When the (101) surface of ThCr2Si2-type BaRu2As2 in I4/mmm (7.9 Å film) is calculated with DFT (PBE), the electron work function is 4.12 eV.
When a sheet of TaMoS4 is calculated with DFT (r2SCAN), the electron work function is 6.10 eV.
In the lab, NiSi (Pnma) shows a work function of 4.82 eV. We ran DFT (PBEsol) on the (001) orthorhombic NiSi surface in Pnma, No. 62 (5.5 Å thick film) and found that its electron work function is 4.34 eV.
When the (112̄0) CuInO₂ surface in R3m, No. 160 (5.1 Å thick film) is calculated with DFT (r2SCAN), the electron work function is 4.67 eV.
When indium substituting for tin in a sheet of SnO (x_In = 5.56%) is calculated with DFT (PBEsol), the electron work function is 4.73 eV.
We ran DFT (PBEsol) on the (010) ZrTiSi₄ surface in Amm2, No. 38 (5.4 Å thick film) and found that its electron work function is 4.43 eV.
We ran r2SCAN+rVV10 on the (100) rutile IrO₂ surface (9.1 Å thick film) and found that its electron work function is 6.15 eV.
We ran DFT-LDA on the (100) Ti₃CN₂ surface in C2/m, No. 12 (13.5 Å thick film) and found that its electron work function is 3.87 eV.
When the (100) TiNbO₄ surface in Cmmm, No. 65 (6.6 Å thick film) is calculated with DFT (r2SCAN), the electron work function is 4.66 eV.
We ran DFT-LDA on the (100) PdNi surface in C2/m, No. 12 (8.5 Å thick film) and found that its electron work function is 5.36 eV.
We ran rev-vdW-DF2 on the (0001) Pt₂Si₃ surface in P6₃/mmc, No. 194 (6.0 Å thick film) and found that its electron work function is 4.42 eV.
We ran DFT (r2SCAN) on the (010) surface of NbW in Cmmm (11.4 Å film) and found that its electron work function is 4.64 eV.
We ran DFT (r2SCAN) on the (100) PtNi₃ surface in C2/m, No. 12 (12.7 Å thick film) and found that its electron work function is 4.96 eV.
We ran DFT (PBEsol) on the (112̄0) TaNbN₂ surface in P6̄m2, No. 187 (8.9 Å thick film) and found that its electron work function is 4.04 eV.
When the (111) L12 Fe₃Pt surface in Pm3̄m, No. 221 (8.5 Å thick film) is calculated with DFT (PBE), the electron work function is 4.91 eV.
As measured, WSe2 (P63/mmc) has a work function of 3.95 eV (monolayer, film, UPS). We ran rev-vdW-DF2 on a 2D sheet of Td-WSe₂ in Pmn2₁, No. 31 (2-layer stack) and found that its electron work function is 5.10 eV.